Simulation summary

We ran PBE0 on a Hg(Li) center in rock salt HLi (sublattice concentration 1/27) and found that its theoretical widest gap near the Fermi level is 2.047 eV, its theoretical gap between filled and empty levels is 1.006 eV, its net spin moment of the cell is 1 μB and its largest spin moment on one atom is 0.115 μB.

We ran PBE+D3(BJ) on a neutral Pt(i) center in platinum sulfide PtS2 (space group P-3m1) (supercell of 27 atoms, under sulfur-rich conditions) and found that its defect formation energy is 4.05 eV.

We ran DFT-PBE on the (11-20) surface of HfZr (space group P-6m2) (7.9 Å film) (remark: doubtful: it includes the strain energy of another functional's geometry) and found that its surface energy is 1.89 J/m2.

We ran DFT (LDA) on intermetallic PtNi6 (space group C2/m) and found that its net moment is 0.57 μB/atom.

We ran DFT-PBEsol on the (101) δ′-NTi2 surface (space group I4_1/amd) (slab thickness = 11.2 Å) and found that its theoretical band gap is 0.00 eV.

We ran DFT-PBE on L21 Co2FeIn and found that its mean Fermi velocity is 5.889 10⁵ m/s and its largest spin moment on one atom is 2.723 μB.

When AsP (space group R3m) is calculated with DFT-PBEsol, the energy of formation is 0.03 eV/atom.

When Cs2BrCl (space group P4/mmm) is calculated with DFT (r2SCAN), the static permittivity is 8.0.

We ran PET-MAD-S 1.6 (machine-learned potential) on the (11-20) Ca2IP surface (space group R-3m) (slab thickness = 4.3 Å) and found that its surface energy is 0.65 J/m2.

We ran rSCAN on LuMg8Rb2Sb8Y (space group C2/m) and found that its mean electron mass is 0.28 m_e.

We ran PBE+D3(BJ) on a free-standing 2D crystal of BrIn2P (space group Pmn2_1) (layer count 1) and found that its theoretical smallest direct gap is 0.929 eV.

We ran DFT-PBE on the (001) face-centered cubic Ir surface (slab thickness = 15.3 Å) and found that its work function is 5.57 eV. In the lab, it shows a work function of 5.67 eV (fcc, single crystal, (001) face).

When AlGaSeTe (space group P3m1) is calculated with r²SCAN+D4, the bulk modulus is 27 GPa.

We ran PET-OMAD-S (machine-learned potential) on a neutral Cu vacancy in RuCuAl4 (space group I422) (24-atom cell, from the pure elements) and found that its defect formation energy is 1.02 eV.

We ran BLYP on the lithium antimonide Li3Sb (space group Immm) and found that its volume is 18.1 Å³/atom. When Li3Sb (Fm-3m) is measured, the volume is 17.64 Å³/atom (diffraction).

When BaHfO6SnZr (space group Fmm2) is calculated with DFT-PBEsol, the energy of formation is -3.00 eV/atom.

When a Zr(Ti) center (next to 4 C and 2 N) in CNTi2 (space group P4/mmm) (sublattice concentration 1/16) is calculated with DFT-PBE, the lattice constant a is 3.055 Å, the lattice constant c is 4.309 Å, the mean distance from the doped site to its 6 nearest neighbours is 2.216 Å and the change in volume per atom is 1.984 %.

When the (11-20) AlBN2 surface (space group P3m1) (slab thickness = 4.3 Å) is calculated with HSE06@PBE, the ionization energy is 5.84 eV.

When a sheet of H2Al2SO3 is calculated with DFT-PBE (remark: doubtful), the electron affinity is 1.30 eV.

We ran r²SCAN+rVV10 on the (100) CGe2Si2Sn surface (space group Imm2) (slab thickness = 7.5 Å) (remark: doubtful) and found that its density of states within about 0.2 eV of the Fermi level is 0.179 states/eV per atom.

When the zirconium tin carbide ZrSn3C4 (space group P-43m) is calculated with GLLB-SC, the hole mass (harmonic mean over directions) is 0.774 m_e.

When a neutral V(O) center (next to 2 Zr) in ordered Hf0.5Zr0.5O2 (space group P-4m2) ((001) biaxial strain ε = +2.4%, 24-atom cell, relative to the pure elements) is calculated with DFT-PBE, the defect formation energy is 5.92 eV.

When the (111) Au surface (space group Fm-3m) (slab thickness = 11.7 Å) is calculated with PBE+SOC, the work function is 5.10 eV. When it is measured, the work function is 5.5 eV ((111) face, two-photon photoemission).

When Sc2VN3 (space group P-3m1) is calculated with DFT-PBE, the lattice constant a is 3.082 Å, the lattice constant c is 7.556 Å, the density is 4.884 g/cm³, the mean distance to the nearest neighbour is 2.164 Å and the shortest distance between two atoms is 2.114 Å.